- HfTiSi4 (F222): DFT-PBE DOS near E_F (about ±0.2 eV) 0.335 states/eV per atom
- MoSi2-type Ti2Pd: PET-OMAD-S (machine-learned potential) ΔE_f -0.47 eV/atom
- ZrPtGe2 (Pmn21): DFT-PBE lattice constant a 4.111 Å, b-axis lattice constant 6.281 Å, unit-cell edge length c 5.614 Å, density ρ 9.889 g/cm3, average distance from each atom to its closest neighbor 2.614 Å, closest atom–atom distance 2.555 Å
- R-Nb2O5 (C2/m), Ru substituting for Nb, 12.5% Ru: DFT-PBEsol net μ_spin per cell 3 μ_B, largest atomic spin magnetic moment 1.187 μ_B
- TiTaW2 (Cmm2): PET-OMAD-S (machine-learned potential) ΔE_f 0.00 eV/atom
- ZrTiGe2Si2 (F222, no. 22), Ge_Ti⁰, 36-atom supercell, referenced to the pure elements: PET-OMAD-S (machine-learned potential) E_form 3.26 eV
- Mo2SeTe3 (P3m1, no. 156), Mo_Te⁰ (site 3 of 3), simulation box of 24 atoms: rev-vdW-DF2 computed gap between the highest occupied and lowest unoccupied levels 0.000 eV
- carbon dioxide (CO2) (P3_121, no. 152): DFT (r2SCAN) lattice constant a 4.019 Å, unit-cell edge length c 4.579 Å
- SnBiSbTe4, V_Te⁰ (next to 3 Bi and 3 Sn) in a sheet, 28-atom supercell, referenced to the pure elements: DFT-PBE E_form 1.83 eV
- NaCl-type lutetium monosulfide (110), thickness t = 7.5 Å: DFT-PBEsol vacuum work function 3.17 eV
- manganese aluminum (MnAl) (P4/mmm, no. 123), (110) slab, thickness t = 3.9 Å: DFT (LDA) (remark: doubtful: it includes the strain energy of another functional's geometry) surface energy γ 2.30 J/m2
- SnSi2Ge3 (Cmc2_1, no. 36): GFN1-xTB (tight binding) cell volume per atom 24.4 Å³/atom
- MgSiP2 (R-3m), (10-10) surface, 7.1 Å film: DFT (LDA) (remark: doubtful: it includes the strain energy of another functional's geometry) surface energy γ 1.06 J/m2
- ScNbSi4 (I4/mmm, no. 139), W_Nb, 1-in-4 replacement: PET-OMAD-S (machine-learned potential) energy of substitution 1.46 eV
- Hf2VS4Se2 (Cm), sheet, 1 layer: PBE+D3(BJ) ΔE_f -1.18 eV/atom
- L11 PtCu (R-3m): PW91 (remark: doubtful) DOS near E_F (about ±0.2 eV) 0.429 states/eV per atom
- Si3Ge2C3 (Fmm2), (110) surface, 9.5 Å film: DFT-PBEsol (remark: doubtful: the gap is so narrow that the bands may be crossed or inverted) computed smallest direct gap 0.326 eV
- Hg2GeO4 (Fddd, no. 70), ultrathin sheet, thickness 1 layer: DFT (LDA) (remark: doubtful: it relaxed to a cell whose proportions differ from the given one's by over 8%) conduction band minimum below the vacuum level 4.52 eV
- W3Mo5 (Pmmm, no. 47): BLYP DOS near E_F (about ±0.4 eV) 0.610 states/eV per atom
- BaGaGeH (Cm, no. 8), La_Ba, +4.5% equibiaxial strain parallel to (11-20), La doping level 25%: DFT-PBE computed gap between the highest occupied and lowest unoccupied levels 0.000 eV
- SrAg2 (Imma, no. 74): DFT-PBE lattice constant a 4.864 Å, b-axis lattice constant 7.778 Å, unit-cell edge length c 8.358 Å, density ρ 6.372 g/cm3, average distance from each atom to its closest neighbor 3.005 Å, closest atom–atom distance 2.832 Å; vs expt.: a = 4.817, b = 7.71, c = 8.263 Å (diffraction, on the paper's own axes)
- palladium (Pd), (111) slab, thickness t = 4.5 Å: DFT (LDA) (remark: doubtful: it includes the strain energy of another functional's geometry) surface energy γ 1.92 J/m2; vs expt.: Pd (fcc, Fm-3m): mean surface energy 2.1 J/m²
- HfWC (P3m1): DFT-PBE DOS near E_F (about ±0.2 eV) 0.332 states/eV per atom, ⟨v_F⟩ 2.244 10⁵ m/s
- β-germanium nitride, Ge_i⁰, Ge-rich limit, 28-atom supercell: MACE-MPA-0 (machine-learned potential) E_form 3.30 eV